Computed values

Within HSE06, LaPtSn (P-6m2) (under biaxial strain of -2.4% in the (11-20) plane) (remark: doubtful) is found to have an E_strain of 7.910 meV/atom.
Within M06-HF, ordered AlAs0.2Sb0.8 (I-4) (P = 0.5 GPa) is found to have a calculated bandgap of 5.51 eV.
K2CdGeCl6 (R3) was studied in PBEsol, where its c13 equals 23.80 GPa, its c33 equals 30.33 GPa, its c44 equals 6.98 GPa, its Poisson's ratio (Hill) equals 0.383, its vL (polycrystal) equals 3.701 km s⁻¹ and its vt (polycrystal) equals 1.612 km s⁻¹.
Within r2SCAN, MgZr3P (Pm-3m) is found to have an average DOS within approximately ±0.2 eV of the Fermi level of 0.629 states/eV per atom.
Within r2SCAN, GaAlAsSb (P3m1) (P = 2 GPa) is found to have an isotropic average of the lattice thermal conductivity tensor at room temperature of 37.18 W/m-K, a phonon thermal conductivity perpendicular to the c-axis at room temperature of 41.27 W/m-K, a κL along the c axis at room temperature of 29.00 W/m-K and an isotropic average of the lattice thermal conductivity tensor at room temperature in the absence of isotopic disorder of 38.04 W/m-K.
Within r2SCAN, AlB4P3As2 (R3m) (P = 6 GPa) is found to have a lowest optical phonon frequency at Γ (imaginary shown as negative) of 89.24 cm-1.
B4NP2As (Cm) was studied in evGW0@r²SCAN, where its calculated bandgap equals 1.32 eV.
MgYAu4 (F-43m) was studied in r2SCAN, where its formation energy per atom equals -0.53 eV/atom.
Within MACE-MPA-0 (machine-learned potential), LuZrTi2P2 (I4mm) is found to have a lowest optical phonon frequency at Γ (imaginary shown as negative) of 117.0 cm-1.
GaBr2I (P63/mmc) was studied in MACE-MPA-0 (machine-learned potential) (remark: doubtful: it relaxed to a cell whose proportions differ from the given one's by over 8%), where its c11 equals 14.79 GPa, its c12 equals 10.22 GPa, its c13 equals 13.58 GPa, its c33 equals 29.28 GPa and its c44 equals -0.13 GPa.
Within PET-OMat-S (machine-learned potential), ScZrCu6 (P4/mmm) is found to have a lowest optical phonon frequency at Γ (imaginary shown as negative) of 29.31 cm-1.
SnPb3STeSe2 (Pmm2) was studied in PBEsol0, where its calculated Eg (direct) equals 1.296 eV.
Within r²SCAN+D3(BJ)-ATM, Ba3SrTa2O9 (P-3m1) is found to have a formation energy per atom of -3.31 eV/atom.
Within r2SCAN, CdCuOS (P4/nmm) (under biaxial strain of -0.75% in the (100) plane) is found to have an average volume per atom of 16.1 A^3/atom.
Within r2SCAN, calcium metagermanate perovskite (Pnma) is found to have a cell parameter a of 5.286 angstrom, a lattice parameter b of 7.448 angstrom, a unit-cell parameter c of 5.261 angstrom, a calculated density of 5.154 g/cc, a ⟨dNN⟩ of 1.984 angstrom and a shortest bond length from Ca to its first coordination sphere of 2.325 angstrom. As measured, it has a = 5.27 Å (single crystal, 295 K, single-crystal XRD, on the paper's own axes) and a density of 5.17 g/cm³ (perovskite).
lanthanum tungsten nitride (Pmc21) was studied in mTASK, where its harmonic average of the effective mass of holes over crystal directions equals 0.722 m_0.